DFT results

Formula, Space group, Case, expt., Theory, Remark, Result
Ni2RuSi6, P-3m1, -, -, BLYP, -, calculated VBM–CBM gap 0.00 eV
LaCd2SbO6, R-3, -, -, HSE06@PBE, -, calculated VBM–CBM gap 3.42 eV
TiSnPb2O6, P4mm, +1.2% uniaxial deformation along [110], -, PET-MAD-S 1.6 (machine-learned potential), -, E(ε) − E(0) 1.051 meV/atom; uniaxial normal stress (compression negative) 2.130 GPa
MoNbSe3Te, P3m1, -, -, rSCAN, -, DOS near E_F (about ±0.2 eV) 0.463 states/eV per atom
Sb2GaP2As, P3m1, lattice fixed to that of In2GaP2As, -, PBE+D3(BJ), -, DOS near E_F (about ±0.2 eV) 0.474 states/eV per atom
InGa3P3As, Cm, -, -, LDA, -, m_e* 0.06 m0
Be2Ge, Fm-3m, "biaxial ε_∥ = +0.75%, (110) plane", -, PBEsol, -, average volume per atom 12.8 Å^3/atom
stannic oxide, P6_222, -, SnO2 (P42/mnm): band gap 3.47 eV (298 K), HSE06@PBE, -, calculated VBM–CBM gap 3.53 eV
HfZr3O8, P-4m2, -, -, r2SCAN+D3(BJ), doubtful, harmonic mean of the directional hole effective masses 1.690 m0
AlGa6P2As5, Cm, "+1% strain along [100], no Poisson relaxation", -, PBE, -, nearest-neighbor distance averaged over all atoms 2.443 Å; shortest Al nearest-neighbour distance 2.398 Å; d_max from Al to its first coordination shell 2.488 Å
CdAu3, Pm-3m, -, CdAu3 (P4/mmm): volume 17.46 Å³/atom (diffraction), vdW-DF-C09, -, average volume per atom 17.8 Å^3/atom
VZn4N4, P-43m, -, -, LAK, -, calculated VBM–CBM gap 0.00 eV
W3NbSe4Te4, Pm, +4.5% [010]/[100] shear strain, -, LDA, doubtful, DOS near E_F (about ±0.4 eV) 0.320 states/eV per atom
PtCu2, Fm-3m, -, -, PBE, -, average volume per atom 16.6 Å^3/atom
AgBGe, P6_3/mmc, -, -, MACE-MPA-0 (machine-learned potential), doubtful: it relaxed to a cell whose proportions differ from the given one's by over 8%; without LO-TO splitting, top zone-centre optical mode 595 1/cm
BiAlPAs, Pmm2, -, -, PBEsol, -, calculated VBM–CBM gap 0.00 eV
SC16 gallium(III) arsenide, -, -, GaAs (F-43m): volume 22.59 Å³/atom (diffraction), PET-OMAD-S (machine-learned potential), -, average volume per atom 20.9 Å^3/atom
lonsdaleite (carbon), P6_3/mmc, -, volume 5.66 Å³/atom (diffraction), PBEsol, -, average volume per atom 5.6 Å^3/atom
VGaC2, P3m1, -, -, PBEsol, -, cell parameter a 3.373 Å; c-axis lattice parameter 9.344 Å; density ρ 5.219 g cm⁻³; nearest-neighbor distance averaged over all atoms 1.941 Å; shortest Ga nearest-neighbour distance 1.976 Å; d_max from Ga to its first coordination shell 2.103 Å
Hf2Si2PI, P4mm, -1% uniaxial deformation along [001], -, PBEsol, -, E(ε) − E(0) 0.523 meV/atom; uniaxial normal stress (compression negative) -0.698 GPa
AuTeI, P2_1/c, "biaxial ε_∥ = +1.5%, (010) plane", -, PBE+D3(BJ), -, E(ε) − E(0) 1.272 meV/atom; average of the two in-plane principal stresses (tension taken as positive) 0.438 GPa
Fe4AsPCl2, P4mm, "+3% (001) biaxial strain, out-of-plane dimension fixed", -, PBE+D3(BJ), -, nearest-neighbor distance averaged over all atoms 2.370 Å; shortest Cl nearest-neighbour distance 2.419 Å; d_max from Cl to its first coordination shell 2.433 Å
NbTaC, P2/m, "biaxial ε_∥ = -0.5%, (001) plane", -, PBEsol, -, DOS near E_F (about ±0.2 eV) 0.321 states/eV per atom; E(ε) − E(0) 1.258 meV/atom; average of the two in-plane principal stresses (tension taken as positive) -2.482 GPa
ZrGeO4, Pmma, -, -, SevenNet-0 (machine-learned potential), -, lowest Γ-point phonon frequency excluding acoustic modes (imaginary reported as negative) -36.72 1/cm
Bi2K, Fd-3m, -, -, optB88-vdW, doubtful, DOS near E_F (about ±0.2 eV) 0.638 states/eV per atom
AlB3N2P2, P3m1, pressure: 0.5 GPa, -, GFN1-xTB (tight binding), -, average volume per atom 10.1 Å^3/atom
TiZrBa2O6, P4/mmm, -, "TiZrBa2O6 (alloy, Pm-3m): band gap 3.3 eV (diffuse reflectance)", GLLB-SC, -, calculated VBM–CBM gap 4.42 eV
WAs, P6_3mc, -, -, r²SCAN, -, average volume per atom 17.4 Å^3/atom
CdS, P63mc, -, "CdS (phase not stated): band gap 2.4 eV (direct, bulk)", HSE06, -, calculated VBM–CBM gap 2.17 eV
ordered Cs0.6Rb0.4Cl, P4/mmm, -, -, PET-MAD-S 1.6 (machine-learned potential), -, E_form -2.24 eV per atom
potassium tantalum oxide, Pm-3m, -4.5% uniaxial deformation along [111], "unstrained KTaO3 (Pm-3m): volume 12.69 Å³/atom (298 K, diffraction)", rVV10, -, average volume per atom 12.8 Å^3/atom
BaSrZr2O6, P4/mmm, -, -, GW (G0W0 from PBE), -, calculated VBM–CBM gap 4.74 eV